1. TiW2 (space group C2/m), (100) surface, 11.8 Å film: PBE density of states within about 0.2 eV of the Fermi level 1.103 states/eV per atom
2. trigonal Ga5AlN6 (space group P31m, trigonal), (10-10) surface, film thickness 4.8 Å: PBEsol surface energy 2.0 J/m2
3. trigonal MgZnO2 (space group P3m1, trigonal): rigid-ion Morse (force field) volume 12 Å³/atom
4. orthorhombic MoSeTe (space group Pmma, orthorhombic): HSE06@PBE theoretical band gap 1.0 eV
5. BN, Ge substituting for B in a sheet, 1 in 16: HSE06@PBE (remark: doubtful) ionization energy 5.8 eV
6. cubic Ga3YN4 (space group P-43m, cubic), substitutional cobalt impurity at the yttrium site (Co_Y), substituted fraction x = 1/4: PBEsol (remark: doubtful) substitution energy 3.9 eV
7. tetragonal TiNbO4 (space group I-4m2, tetragonal), (100) surface, film thickness 7.8 Å: PBEsol work function 3.9 eV
8. trigonal Hf2SSeTe2 (space group P3m1, trigonal), substitutional niobium impurity at the hafnium site (Nb_Hf) (site 2 of 4), substituted fraction x = 1/12: PBE (remark: doubtful: it includes the strain energy of another functional's geometry) substitution energy 1.5 eV
9. AgCuAl (space group P3m1), (11-20) surface, 7.0 Å film: PBEsol density of states within about 0.2 eV of the Fermi level 0.282 states/eV per atom
10. orthorhombic TlTaS3 (space group Pnma, orthorhombic), (010) surface, film thickness 6.9 Å: rev-vdW-DF2 electron affinity 4.1 eV
11. cubic molybdenum (space group Im-3m, cubic): r2SCAN volume 16 Å³/atom; vs experiment: volume = 15.58 Å³/atom (diffraction)
12. sulvanite-type copper tantalum sulfide: PBEsol volume 20 Å³/atom
13. Al4P3As (space group R3m), Ga substituting for Al (site 3 of 4), 1 in 16: SevenNet-l3i5 (machine-learned potential) substitution energy 0.4 eV
14. monoclinic digallium triselenide, (010) surface, film thickness 17.5 Å: HSE06@PBE ionization energy 5.9 eV
15. orthorhombic TiVO4 (space group Pmn21, orthorhombic), (100) surface, film thickness 5.8 Å: r2SCAN ionization energy 5.0 eV
16. BiSc3SeTe5 (space group Cm), sheet, 1 layer: PBE+D3(BJ) cleavage energy 0.5 J/m2
17. monoclinic CoNiBr4 (space group C2/m, monoclinic), atomically thin sheet, 2L: AM05 largest spin moment on one atom 2.409 μB
18. trigonal Nb3Mn8Al (space group P3m1, trigonal): SevenNet-0 (machine-learned potential) volume 13 Å³/atom
19. monoclinic HfZr2S2Se2Te2 (space group C2, monoclinic), substitutional tantalum impurity at the zirconium site (Ta_Zr) (site 1 of 2), substituted fraction x = 1/6: optB88-vdW density of states within about 0.4 eV of the Fermi level 0.277 states/eV per atom
20. orthorhombic HfZr2CN2 (space group Imm2, orthorhombic): PET-OMAD-S (machine-learned potential) lowest optical phonon at the zone centre (negative if imaginary) 155.4 cm⁻¹
21. corundum-type In2O3 (space group R-3c), (0001) surface, 7.4 Å film: HSE06@PBE theoretical band gap 2.8 eV; vs experiment: bulk In2O3 (corundum type, R-3c): band gap = 3.0 eV (approximate)
22. orthorhombic SnSi (space group Cmc21, orthorhombic): r2SCAN theoretical band gap 0.4 eV
23. orthorhombic Li4SrCaNb4O14 (space group Amm2, orthorhombic): r2SCAN+rVV10 (remark: doubtful: it includes the strain energy of another functional's geometry) energy of mixing from Li2SrNb2O7 and Li2CaNb2O7 in the Cmcm structure 2.824 meV/atom
24. rhombohedral Zn2SSe (space group R3m, rhombohedral), (11-20) surface, film thickness 7.9 Å: MACE-MPA-0 (machine-learned potential) surface energy 0.3 J/m2
25. PdPt (space group P4/nmm), (100) surface, 6.9 Å film: LDA mean distance to the nearest neighbour 2.628 Å, distance between the film's outermost nuclei 5.392 Å, shortest distance between two atoms 2.579 Å
26. MoSi2-type Hf2Cu (space group I4/mmm, tetragonal), neutral vacant copper site (Va_Cu), 27-atom supercell, Cu-rich conditions: LDA defect formation energy 1.2 eV
27. monoclinic HfTaC2 (space group Cm, monoclinic), substitutional nitrogen impurity at the carbon site (N_C) (site 1 of 6), N doping level: 16.7%: PBE density of states within about 0.4 eV of the Fermi level 0.276 states/eV per atom
28. K4HgP2 (space group R-3m), (11-20) surface, 8.4 Å film: PBEsol electron affinity 2.4 eV
29. α-aluminium fluoride (space group R-3c, rhombohedral): PBE shear modulus (Hill average) 57.24 GPa, Young's modulus (Hill average) 112.9 GPa, elastic constant C11 103.8 GPa, elastic constant C12 -39.22 GPa, elastic constant C13 22.66 GPa, elastic constant C33 155.5 GPa
30. Nb3Al5 (space group Pmmm), Hg substituting for Al (site 1 of 4), 1 in 20: PBE density of states within about 0.4 eV of the Fermi level 0.501 states/eV per atom
31. monoclinic PdNiTe4 (space group C2/m, monoclinic): SevenNet-l3i5 (machine-learned potential) shear modulus (Hill average) 15.71 GPa, Young's modulus (Hill average) 42.43 GPa
32. tetragonal lutetium nickel borocarbide (space group I4/mmm, tetragonal), substitutional copper impurity at the nickel site (Cu_Ni), Cu doping level: 25%: optB86b-vdW (remark: doubtful: the average over energy may be far from the value at the Fermi level itself, and can even change the other way) density of states within about 0.4 eV of the Fermi level 0.452 states/eV per atom